Computed values

r2SCAN predicts that Ba3Zr2TiO9 in P4/mmm (-0.5% uniaxial strain along [110]) has an average transverse strain of 0.122 %.
HSE06@PBE predicts that magnesium selenate in No. 63 has a computed E_g of 5.06 eV.
PBE predicts that ruthenium aluminide in No. 187 has a lowest q = 0 optical phonon frequency ν_opt (minus sign if imaginary) of 226.1 cm^-1.
r2SCAN gives GeO₆Si₂ in No. 21 an average volume per atom of 14.5 Å3/atom.
As measured, PbSnO3 (Fd-3m) has a band gap of 2.8 eV (powder, UV-vis diffuse reflectance). vdW-DF-C09 predicts that cubic perovskite PbSnO3 in Pm-3m has a computed minimum direct band gap of 2.080 eV.
PBE predicts that BaPPb in No. 187 (on the lattice of SrPbP) has an electronic density of states near the Fermi level (within about 0.2 eV) of 0.369 states/eV per atom and a Fermi-surface average of v_F of 5.978 10⁵ m/s.
HSE06 gives Mg₃PbS₄ in No. 160 (at 4 GPa) a computed E_g of 2.13 eV.
PBEsol predicts that Al₃C₄HfTa in No. 187 (-1.6% uniaxial strain along [1-100]) has an average transverse strain of 0.445 %.
PBEsol gives a 2D slab of BrCoFeP (remark: doubtful) a work function Φ of 4.88 eV.
PBEsol gives palladium cobaltate in No. 166 (on the lattice of CoNiO2) a total magnetic moment per atom of 0.23 μB per atom.
revPBE predicts that scandium aluminate in No. 161 has a directionally averaged hole effective mass (harmonic mean) of 1.125 m_e.
PBEsol predicts that a 2D slab of ordered HfSnTe₀.₅S₁.₅Se₂ has an ionization energy of 5.89 eV.
PBE+D3(BJ) predicts that In2SeS in R3m has an average volume per atom of 27.7 Å3/atom.
PW91 gives AgCuRu in No. 156 (remark: doubtful: it includes the strain energy of another functional's geometry) a heat of formation of 0.35 eV per atom.
PBE+D3(BJ) predicts that γ-GaSe in R3m (-3% biaxial strain in the (0001) plane) has an out-of-plane strain normal to (0001) of 1.837 %.
PBEsol predicts that Cu2AsBr in P3m1 has an electronic density of states near the Fermi level (within about 0.2 eV) of 0.327 states/eV per atom and a Fermi-surface average of v_F of 5.359 10⁵ m/s.